formula; symmetry; case; method; remark; computed band gap [eV]; experiment
MgZr3Pt2CuAl2; #38; -; r2SCAN+SOC; -; 0.00; -
MgMoAu2; P4/mmm; on the lattice of MgMoIr2; HSE06; -; 0.00; -
dinickel boride; #12; -; HSE06; -; 0.00; Ni2B (I4/mcm): band gap 0 eV (metallic, no gap)
Al4BiAsSb2; #160; -; SCAN0; -; 1.53; -
Ca2V2O7; C2/m; -; r2SCAN; -; 3.56; Ca2V2O7 (P-1): band gap 2.67 eV (powder, UV-visible absorption edge)
B2NP; P-4m2; +2.4% biaxial strain in the (110) plane; HSE06; -; 1.91; -
strontium stannate; #63; -; HSE06; -; 4.19; SrSnO3 (perovskite, Pnma): optical gap 4.06 eV
LaBiSc2O6; Imm2; -; PBEsol; -; 2.89; -
GaB4As4Sb; #44; same cell size and shape as GaB4P4Sb; LDA; -; 0.00; -
InAl3N3P; #38; -; HSE06; -; 0.00; -
RbYS2; R3m; -; DD-RSH-CAM; -; 4.11; RbYS2 (R-3m): band gap 4.04 eV (doped, band edge in photoluminescence excitation)
MgZnSi2N4; #82; -; PBEsol; -; 3.18; -
PbGe3; #160; same cell size and shape as SnGe3; HISS; -; 0.00; -
gamma-magnesium orthosilicate; -; ε_biax = +2% in the (110) plane; PBEsol+D3(BJ); -; 4.62; unstrained Mg2SiO4 (forsterite, Pnma): band gap 8.8 eV (298 K, approximate value)
Rh3In4; #166; -; HISS; -; 0.00; -
2H-CuAlO2; P63/mmc; +1.6% biaxial strain in the (10-10) plane; HSE06; -; 3.28; -
NaCuF2; #166; -; HSE06; -; 3.58; -
Cs2K2ZnP2; #166; +1.5% biaxial (11-20) strain at constant perpendicular cell length; WC; -; 0.98; -
RbAgSiF6; P312; -; HSE06; -; 5.39; -
NiAuCu2; #160; -; HISS; -; 0.00; -
SnTiSe2Te2; #156; -; HSE06+D3(BJ); -; 0.00; -
MgHfZn; #129; -; HSE06; -; 0.00; -
Ca2La2Zn; #63; -; HSE06; -; 0.00; -
La2Mn2O3Te2; #139; ε_biax = -0.8% in the (100) plane; HSE06; -; 2.24; -
Nb4B2SnS; #187; -; HSE12+SOC; -; 0.00; -
Hf2SbS; R3m; -; LDA; -; 0.00; -
oxygen; #63; -; B1WC; -; 2.40; -
ZrSnS4; #164; (1,1) superlattice; HSE06+D3(BJ); -; 1.76; -
AgMn2GaSe4; #121; -; r2SCAN; not the ground state; 0.87; -
NbPd2; #71; pressure: 6 GPa; HSE06; -; 0.00; -
ZrOSe; #129; same cell size and shape as ZrOS; LDA; doubtful: the gap is so narrow that the bands may be crossed or inverted; 0.02; -
Ta3W2V; P4/mmm; -; PBEsol; -; 0.00; -